Calculated properties

We ran DFT-PBEsol on SrGaSnH [P3m1] and found that its mass density is 5.407 g/cc, its average distance from each atom to its closest neighbor is 2.173 angstrom, its cell length a is 4.426 angstrom, its lattice constant c is 5.016 angstrom and its ⟨d_NN⟩ (Sr site, 3-fold coordination) is 2.571 angstrom. In experiments on it, a = 4.483, c = 5.191 Å (diffraction).
When Ba2AlGaSi2H2 [Cm] is calculated with DFT-PBEsol, the mass density is 4.439 g/cc, the cell length a is 12.56 angstrom, the unit-cell parameter b is 4.276 angstrom, the lattice constant c is 7.404 angstrom, the angle β between the conventional lattice vectors a and c is 126.1 deg and the average nearest-neighbor distance for aluminum atoms is 1.742 angstrom.
We ran DFT-PBEsol on antifluorite Na2Se (+2% biaxial strain in the (110) plane) and found that its mass density is 2.593 g/cc, its average distance from each atom to its closest neighbor is 2.940 angstrom, its minimum first-shell coordination distance d_min of Se is 2.940 angstrom, its distance from selenium to the furthest atom in its first coordination sphere is 2.985 angstrom and its lattice strain perpendicular to the (110) planes is -1.315 %. Experimentally, unstrained Na2Se (C1, Fm-3m) has a density of 2.625 g/cm³.
We ran DFT-PBEsol on sudburyite (PdSb) [P63/mmc] and found that its mass density is 9.398 g/cc, its average distance from each atom to its closest neighbor is 2.740 angstrom, its cell length a is 4.087 angstrom, its lattice constant c is 5.573 angstrom and its ⟨d_NN⟩ (Pd site, 8-fold coordination) is 2.752 angstrom. Experiment gives it a density of 9.41 g/cm³ (sudburyite, calculated from X-ray cell) and a = 4.08 Å (NiAs type).
We ran DFT-PBEsol on VTa3N4 [P-6m2] and found that its mass density is 13.33 g/cc, its average distance from each atom to its closest neighbor is 2.166 angstrom, its cell length a is 2.885 angstrom, its lattice constant c is 11.23 angstrom and its ⟨d_NN⟩ (Ta site, 6-fold coordination) is 2.202 angstrom.
We ran DFT-PBEsol on L10 AuCu [P4/mmm] and found that its mass density is 15.22 g/cc, its average distance from each atom to its closest neighbor is 2.676 angstrom, its cell length a is 2.826 angstrom, its lattice constant c is 3.560 angstrom and its ⟨d_NN⟩ (Au site, 12-fold coordination) is 2.726 angstrom. Measurements on it find a = 2.8, c = 3.67 Å (X-ray diffraction). Measurements on AuCu (tetra-auricupride, P4/mmm) find a density of 15.03 g/cm³.
We ran DFT-PBEsol on fluorite-type PtAl2 (+3% biaxial strain in the (110) plane) and found that its mass density is 7.931 g/cc, its average distance from each atom to its closest neighbor is 2.554 angstrom, its minimum first-shell coordination distance d_min of Pt is 2.554 angstrom, its distance from platinum to the furthest atom in its first coordination sphere is 2.590 angstrom and its lattice strain perpendicular to the (110) planes is -4.120 %. Experiment gives unstrained PtAl2 (Fm-3m) a density of 7.963 g/cm³ (X-ray).
We ran r²SCAN+D3(BJ) on HgBr2 [R-3m] and found that its mass density is 6.685 g/cc, its average distance from each atom to its closest neighbor is 2.831 angstrom, its cell length a is 4.057 angstrom, its lattice constant c is 18.84 angstrom and its ⟨d_NN⟩ (Hg site, 6-fold coordination) is 2.831 angstrom. Experimentally, HgBr2 (orthorhombic, Cmc21) has a density of 6.11 g/cm³.
We ran DFT-PBEsol on Ga2NP [R3m] and found that its mass density is 4.926 g/cc, its average distance from each atom to its closest neighbor is 2.064 angstrom, its cell length a is 3.510 angstrom, its lattice constant c is 17.48 angstrom and its first-shell ⟨d⟩ at the Ga site is 2.063 angstrom.
We ran DFT-PBEsol on face-centered cubic Ir and found that its mass density is 22.71 g/cc, its average distance from each atom to its closest neighbor is 2.709 angstrom, its cell length a is 3.831 angstrom and its ⟨d_NN⟩ (Ir site, 12-fold coordination) is 2.709 angstrom. Experimentally, it has a density of 22.5 g/cm³ (cubic) and a = 3.84 Å.
When CdF2 [P42/mnm] is calculated with DFT-PBEsol, the mass density is 5.486 g/cc, the average distance from each atom to its closest neighbor is 2.214 angstrom, the cell length a is 5.101 angstrom, the lattice constant c is 3.499 angstrom and the ⟨d_NN⟩ (Cd site, 6-fold coordination) is 2.229 angstrom. As measured, CdF2 (Fm-3m) has a density of 6.33 g/cm³ (298 K).
When RuRhAgCu [F-43m] is calculated with DFT-PBEsol, the mass density is 11.24 g/cc, the average distance from each atom to its closest neighbor is 2.621 angstrom, the cell length a is 6.053 angstrom and the ⟨d_NN⟩ (Cu site, 8-fold coordination) is 2.621 angstrom.
We ran DFT-PBEsol on IrPtAg2 [P4/mmm] and found that its mass density is 16.14 g/cc, its average distance from each atom to its closest neighbor is 2.707 angstrom, its cell length a is 2.707 angstrom, its lattice constant c is 8.465 angstrom and its ⟨d_NN⟩ (Ag site, 12-fold coordination) is 2.805 angstrom.
When NaTlSe2 [R-3m] is calculated with DFT-r2SCAN, the mass density is 6.298 g/cc, the average distance from each atom to its closest neighbor is 2.901 angstrom, the cell length a is 4.095 angstrom, the lattice constant c is 20.98 angstrom and the ⟨d_NN⟩ (Se site, 6-fold coordination) is 2.943 angstrom.
When AgAu [P3m1] is calculated with DFT-PBEsol, the mass density is 15.04 g/cc, the average distance from each atom to its closest neighbor is 2.853 angstrom, the cell length a is 2.853 angstrom, the lattice constant c is 9.552 angstrom and the ⟨d_NN⟩ (Au site, 12-fold coordination) is 2.887 angstrom.
We ran DFT-PBEsol on marcasite-type RuP2 [Pnnm] and found that its mass density is 6.318 g/cc, its average distance from each atom to its closest neighbor is 2.270 angstrom, its cell length a is 5.102 angstrom, its unit-cell parameter b is 5.869 angstrom, its lattice constant c is 2.862 angstrom and its ⟨d_NN⟩ (P site, 4-fold coordination) is 2.324 angstrom. Measurements on it find a density of 6.256 g/cm³ (loellingite, 298 K) and a = 5.117, b = 5.891, c = 2.871 Å (diffraction, on the paper's own axes).
When LiPtAl2 [Fm-3m] is calculated with DFT-PBEsol, the mass density is 7.728 g/cc, the average distance from each atom to its closest neighbor is 2.614 angstrom, the cell length a is 6.037 angstrom and the ⟨d_NN⟩ (Al site, 8-fold coordination) is 2.614 angstrom. As measured, it has a = 5.991 Å (diffraction).
We ran DFT-PBEsol on LuLi [Pm-3m] and found that its mass density is 6.580 g/cc, its average distance from each atom to its closest neighbor is 3.101 angstrom, its cell length a is 3.581 angstrom and its ⟨d_NN⟩ (Li site, 8-fold coordination) is 3.101 angstrom.
We ran DFT-PBEsol on NaCl-type SrO (+1.5% biaxial strain in the (001) plane) and found that its mass density is 5.007 g/cc, its average distance from each atom to its closest neighbor is 2.542 angstrom, its minimum first-shell coordination distance d_min of O is 2.542 angstrom, its distance from oxygen to the furthest atom in its first coordination sphere is 2.600 angstrom and its lattice strain perpendicular to the (001) planes is -0.765 %. Experiment gives unstrained SrO (rock-salt, Fm-3m) a density of 5.1 g/cm³.
We ran DFT-PBEsol on SrPb3Se4 [Pm-3m] and found that its mass density is 7.397 g/cc, its average distance from each atom to its closest neighbor is 3.064 angstrom, its cell length a is 6.128 angstrom, its average distance from Sr to its 6 nearest neighbors is 3.064 angstrom and its average distance from Pb to its 6 nearest neighbors is 3.064 angstrom.
We ran DFT-PBEsol on IrRh [P4/mmm] and found that its mass density is 17.79 g/cc, its average distance from each atom to its closest neighbor is 2.689 angstrom, its average distance from Ir to its 12 nearest neighbors is 2.690 angstrom and its average distance from Rh to its 12 nearest neighbors is 2.690 angstrom.
We ran DFT-r2SCAN on Nb3Al [Immm] and found that its mass density is 7.196 g/cc, its average distance from each atom to its closest neighbor is 2.787 angstrom, its cell length a is 3.526 angstrom, its unit-cell parameter b is 4.549 angstrom, its lattice constant c is 8.797 angstrom and its first-shell ⟨d⟩ at the Nb site is 2.988 angstrom. In the lab, Nb3Al (A15, Pm-3n) shows a density of 7.3 g/cm³.
We ran DFT-PBEsol on Nb3Ag [Pm-3m] and found that its mass density is 9.288 g/cc, its average distance from each atom to its closest neighbor is 2.902 angstrom, its cell length a is 4.104 angstrom and its ⟨d_NN⟩ (Nb site, 12-fold coordination) is 2.902 angstrom.
We ran DFT-PBEsol on VWSi [F-43m] and found that its mass density is 8.736 g/cc, its average distance from each atom to its closest neighbor is 2.532 angstrom, its cell length a is 5.847 angstrom and its ⟨d_NN⟩ (W site, 8-fold coordination) is 2.532 angstrom.
When L11 NiCu is calculated with DFT-PBEsol, the mass density is 9.433 g/cc, the average distance from each atom to its closest neighbor is 2.472 angstrom, the cell length a is 2.472 angstrom, the lattice constant c is 12.20 angstrom and the ⟨d_NN⟩ (Ni site, 12-fold coordination) is 2.478 angstrom.
We ran DFT-PBEsol on half-Heusler TiIrSb [F-43m] and found that its mass density is 10.56 g/cc, its average distance from each atom to its closest neighbor is 2.644 angstrom, its cell length a is 6.106 angstrom and its ⟨d_NN⟩ (Ir site, 8-fold coordination) is 2.644 angstrom.
When Al [Fm-3m] (-1% biaxial strain in the (110) plane) is calculated with DFT-PBEsol (remark: doubtful: the k-mesh, or the interpolation on it, may be too coarse), the mass density is 2.790 g/cc, the average distance from each atom to its closest neighbor is 2.810 angstrom, the minimum first-shell coordination distance d_min of Al is 2.810 angstrom, the distance from aluminum to the furthest atom in its first coordination sphere is 2.877 angstrom and the lattice strain perpendicular to the (110) planes is 1.367 %. When unstrained Al (fcc, Fm-3m) is measured, the density is 2.7 g/cm³.
When MgZn3 [P63/mmc] is calculated with DFT-r2SCAN, the mass density is 5.889 g/cc, the average distance from each atom to its closest neighbor is 2.713 angstrom, the cell length a is 5.749 angstrom, the lattice constant c is 4.343 angstrom, the average distance from Zn to its 12 nearest neighbors is 2.797 angstrom and the average distance from Mg to its 12 nearest neighbors is 2.825 angstrom.
When TlMgBi [P4/nmm] is calculated with DFT-r2SCAN, the mass density is 7.772 g/cc, the average distance from each atom to its closest neighbor is 3.118 angstrom, the cell length a is 4.923 angstrom, the lattice constant c is 7.717 angstrom and the ⟨d_NN⟩ (Tl site, 9-fold coordination) is 3.583 angstrom.
When TaV3 [Fm-3m] is calculated with DFT-PBEsol, the mass density is 9.761 g/cc, the average distance from each atom to its closest neighbor is 2.642 angstrom, the cell length a is 6.101 angstrom, the average distance from V to its 8 nearest neighbors is 2.642 angstrom and the average distance from Ta to its 8 nearest neighbors is 2.642 angstrom.
When SrPd5 [P6/mmm] is calculated with DFT-PBEsol, the mass density is 9.489 g/cc, the average distance from each atom to its closest neighbor is 2.743 angstrom, the cell length a is 5.360 angstrom, the lattice constant c is 4.358 angstrom and the first-shell ⟨d⟩ at the Pd site is 2.675 angstrom. Experiment gives it a density of 9.266 g/cm³ (Cu5Ca type) and a = 5.411, c = 4.416 Å (diffraction).
We ran DFT-PBEsol on L12 Pt3Sn [Pm-3m] and found that its mass density is 18.18 g/cc, its average distance from each atom to its closest neighbor is 2.833 angstrom, its cell length a is 4.006 angstrom and its ⟨d_NN⟩ (Pt site, 12-fold coordination) is 2.833 angstrom. Measurements on it find a = 3.998 Å (Cu3Au type (L1_2), from Sn-rich two-phase alloys, X-ray diffraction).